DFT results

crystal & symmetry & case & functional & remark & result & experiment \\
\hline
Ba2AlBiO6 & #225 & - & r2SCAN meta-GGA & doubtful: the gap is so narrow that the bands may be inverted & electron effective mass 0.13 m_0 & - \\
TlNbO4 & P2/c & - & HSE06 hybrid DFT & - & formation energy from the elements -1.87 eV atom⁻¹ & - \\
LiBC & #187 & - & mBEEF & - & formation energy from the elements -0.48 eV atom⁻¹ & - \\
Cd4SnTe5 & #160 & - & AM05 & - & average volume per atom 36.8 Å³ per atom & - \\
NbO & #221 & under 2.5 GPa pressure & WC & - & average DOS within approximately ±0.2 eV of the Fermi level 0.385 states/eV per atom & - \\
Mn2RuSi & #216 & - & PBEsol+SOC & doubtful & average DOS within approximately ±0.2 eV of the Fermi level 0.431 states/eV per atom; maximum spin magnetic moment on a single atom 3.003 μB; magnitude of the largest atomic orbital magnetic moment 0.021 μB & - \\
TiNb2N3 & Cm & - & PET-OMAD-S (machine-learned potential) & - & lowest optical phonon frequency at Γ (imaginary shown as negative) 217.2 cm-1 & - \\
Hf2RhAu3 & #99 & under uniaxial strain of -1% in the [110] direction & r2SCAN meta-GGA & - & a-axis length 3.486 Å; unit cell dimension c 8.726 Å; mass density 16.45 g cm⁻³; mean distance to the closest neighbouring atom 2.814 Å; shortest Au nearest-neighbour distance 2.806 Å; largest Au–ligand distance in the first coordination shell 3.045 Å & - \\
In2MnHgF6 & #225 & - & r2SCAN meta-GGA & without LO-TO splitting & highest-frequency Γ mode without LO–TO splitting 585 cm-1 & - \\
NaPbSeI & #160 & - & r2SCAN meta-GGA & - & formation energy from the elements -1.10 eV atom⁻¹ & - \\
MgAgCu2 & #123 & - & r2SCAN meta-GGA & - & average volume per atom 14.5 Å³ per atom & - \\
AlVO4 & #216 & - & r2SCAN+D3(BJ)-ATM & without LO-TO splitting & highest-frequency Γ mode without LO–TO splitting 1059 cm-1 & - \\
LiLaYC3O9F & #156 & - & r2SCAN meta-GGA & - & static dielectric constant ε0 15.1 & - \\
Sb2OSSe & #12 & - & BEEF-vdW & - & formation energy from the elements -0.66 eV atom⁻¹ & - \\
SrIr2As2 & #139 & - & HISS & - & average DOS within approximately ±0.2 eV of the Fermi level 0.328 states/eV per atom & - \\
cinnabar-type HgSe & - & - & M08-SO & - & calculated direct gap Eg,dir 3.131 eV & HgSe (F-43m): band gap 0.0 eV (zero-gap material) \\
CsInO2 & #166 & - & PBEsol+D3 & - & lowest optical phonon frequency at Γ (imaginary shown as negative) 62.23 cm-1 & - \\
CClF3 & Cmc21 & - & BLYP+D3(BJ) & - & calculated electronic band gap 6.08 eV & - \\
SrAg3AlGa & #194 & - & r2SCAN meta-GGA & doubtful & average DOS within approximately ±0.4 eV of the Fermi level 0.409 states/eV per atom & - \\
MgTl2Se4 & #111 & - & DFT (PBEsol) & - & bulk modulus B0 29 GPa & - \\
CaZrP2 & R-3m & - & DFT (PBEsol) & - & average volume per atom 20.5 Å³ per atom & - \\
MgYNO & #26 & - & DFT (PBEsol) & - & Debye characteristic temperature from elastic data 438.5 K & - \\
MgRuPtAl & #216 & - & PBEsol+DMFT & - & largest lasting magnetic moment of any d shell in the paramagnetic regime 0.068 μB; largest instantaneous d-shell magnetic moment 1.337 μB; quasiparticle mass renormalisation 1.129 & - \\
Na3ZnF6 & R3 & - & r2SCAN meta-GGA & - & lowest optical phonon frequency at Γ (imaginary shown as negative) 121.0 cm-1 & - \\
MgTe & #225 & - & r2SCAN meta-GGA & - & average volume per atom 26.3 Å³ per atom & MgTe (P63mc): volume 33.00 Å³/atom (diffraction) \\
Ag2AcScSe4 & #10 & - & r2SCAN meta-GGA & - & electron effective mass 0.63 m_0 & - \\
K2NiF4-type Ca2SiO4 & I4/mmm & +1.5% shear strain between [001] and [100] & MACE-MPA-0 (machine-learned potential) & - & lowest optical phonon frequency at Γ (imaginary shown as negative) 181.1 cm-1 & - \\
AgCu2AsS4 & #31 & - & DFT (PBEsol) & - & average volume per atom 18.9 Å³ per atom & - \\
Au3N & #221 & - & DFT-LDA & - & average volume per atom 19.0 Å³ per atom & - \\
Sn2TiS2Se4 & #164 & under biaxial strain of +3% in the (0001) plane, other dimensions fixed & r2SCAN+D3(BJ) & without LO-TO splitting & highest-frequency Γ mode without LO–TO splitting 283 cm-1 & - \\
Cu2ZnSiSe2Te2 & #42 & - & PET-OMAD-S (machine-learned potential) & - & Hill shear modulus 25.21 GPa; VRH Young's modulus 66.61 GPa; Poisson's ratio (Voigt–Reuss–Hill average) 0.321; vL (polycrystal) 4.125 km s⁻¹; polycrystalline shear wave velocity 2.117 km s⁻¹; Debye characteristic temperature from elastic data 246.9 K & - \\
Pt7Ga & Fm-3m & - & DFT (PBEsol) & - & formation energy from the elements -0.22 eV atom⁻¹ & - \\